## intermetallic CoCu2Al2 (space group I4/mmm)
GGA-PBEsol results
N(E) within ~0.4 eV of EF: 0.796 states/eV per atom
spin polarization ratio near the Fermi energy: -52.50 %
maximum site-projected spin moment: 1.454 μB

## Rb2MoO2S2 (001) surface (space group C2/c), 8.4 Å film
HSE results
calculated smallest direct gap: 3.549 eV

## NbBSe (space group R-3m), isolated sheet, 2 layers
MS-PBEl results
remark: doubtful
vacuum work function: 4.87 eV

## intermetallic MnNi2Zn (100) surface (space group I4/mmm), 5.6 Å film
HSE12s results
calculated band gap: 0.00 eV

## RhCoNi2Ag2 (space group P1)
r²SCAN results
remark: doubtful: it relaxed to a cell whose proportions differ from the given one's by over 8%
N(E) within ~0.4 eV of EF: 0.823 states/eV per atom
spin polarization ratio near the Fermi energy: -59.37 %
maximum site-projected spin moment: 2.179 μB
alloy formation enthalpy from the Cm parent compounds RhCo3Ag2 and RhNi3Ag2: -7.422 meV/atom

## intermetallic ZrAuZn4 (space group P6/mmm), titanium-on-zirconium substitution (TiZr), 1 in 6
r²SCAN results
N(E) within ~0.4 eV of EF: 0.385 states/eV per atom

## intermetallic ScHfCo2 (110) surface (space group P4/mmm), 4.4 Å film
HISS results
N(E) within ~0.2 eV of EF: 0.422 states/eV per atom
spin polarization ratio near the Fermi energy: -3.46 %
maximum site-projected spin moment: 1.688 μB

## intermetallic SrAu2ZnSn (100) surface (space group I-4m2), 11.0 Å film
DFT-LDA results
N(E) within ~0.2 eV of EF: 0.467 states/eV per atom

## Zr2TiSe6 (zirconium titanium selenide) (space group P-31m)
rVV10 results
volume: 24.9 A^3/atom

## 3R beta-CuCNS, vanadium-on-copper substitution, 6.25% V
HSE12s results
remark: doubtful
calculated largest spacing between adjacent energy levels near the Fermi level: 1.920 eV
experiment: undoped CuCNS (beta, hexagonal (rhombohedral), R3m): band gap 3.6 eV (powder, UV-visible absorption)

## Ca3SiO (space group Imma), Sc substituting for Ca (11-fold site), 4.17% Sc
r²SCAN results
remark: doubtful
total spin moment ms of the cell: 0.111 μB
maximum site-projected spin moment: 0.061 μB

## antiperovskite Co3SnC (space group Pm-3m), As substituting for Sn, 1 in 7
GGA-PBEsol results
spin polarization ratio near the Fermi energy: -14.85 %
total spin moment ms of the cell: 11.75 μB
maximum site-projected spin moment: 0.573 μB